Simulation summary

r²SCAN+rVV10 predicts that a (001) slab of tetragonal In₄Sb₃Se in I4/mmm (different surface termination) has a WF of 4.3 eV.
r²SCAN+rVV10 gives orthorhombic NbCu₃Te₂Se₂ in Cmm2 a net magnetic moment μ of 0.0 μB/atom.
DFT (r2SCAN) predicts that monoclinic Sn₃Se₃S in P2₁/m has an atomic volume of 27 Å^3/atom.
r²SCANh gives tetragonal SnZn₂S₄ in I4̄ (remark: without LO-TO splitting) a top zone-centre optical mode of 365 cm-1.
DFT (r2SCAN) gives a (011̄2) slab of rhombohedral SrBON in R3̄c an ionisation energy of 2.7 eV.
r²SCAN+rVV10 predicts that trigonal In₃La₂Ca in P3̄m1 has a net magnetic moment μ of 0.0 μB/atom.
r²SCAN, from the optical spectrum predicts that cubic PbOsSc₂ in Fm3̄m has a Drude plasma energy ħω_p of 3.87 eV.
hybrid DFT (HSE06) gives SrCa5O6 in C2/m a theoretical minimum direct band gap of 5.47 eV and a theoretical band gap with SOC of 5.17 eV.
DFT (r2SCAN) gives Heusler MnFe₂Ge a maximum local magnetic moment of 2.97 Bohr magnetons, a volume magnetization μ0M of 0.00 T, an absolute spin polarisation at the Fermi level of 0.00 % and a lowest energy among non-FM spin configurations, referenced to FM of -109 meV per magnetic atom. In the lab, MnFe2Ge (alloy, P63/mmc) shows a saturation moment per atom of 1.375 μB (saturation magnetization).
hybrid DFT (HSE06) gives tetragonal Ga₂SbS₄ in P4/nnc a hole Fermi surface complexity factor (HSE06) of 1.8, a HSE06 hole effective mass along the lightest direction of 2.08 m_0, a largest principal hole effective mass (HSE06) of 3.85 m_0, a minimum vertical separation between the two highest valence bands near the VBM (HSE06) of 0.00 eV, an assured hole complexity factor calculated with the HSE06 hybrid functional of 1.7 and an assured DOS mass md* for holes from HSE06 of 3.48 m_0.
Boltzmann equation in r²SCAN+U gives MgFeVMo3O14 in P1 (temperature: 300, grain: 50) (remark: without scattering by spins) an average lattice thermal conductivity at 300 K from the Boltzmann transport equation with r2SCAN+U of 1.04 W/(m·K), a smallest principal value of the lattice thermal conductivity tensor at 300 K from the Boltzmann transport equation with r²SCAN+U of 0.81 W/(m·K), a lattice thermal conductivity anisotropy κ_max/κ_min at 300 K (r2SCAN+U, BTE) of 1.68 and a mean phonon thermal conductivity κph at 300 K and 50 nm grain size calculated using r2SCAN with a Hubbard U correction of 1.0 W/(m·K).
DFT (r2SCAN) predicts that Nb3Au in Pm-3n has a modulus of rigidity of 70 GPa and a tensile modulus of 187 GPa.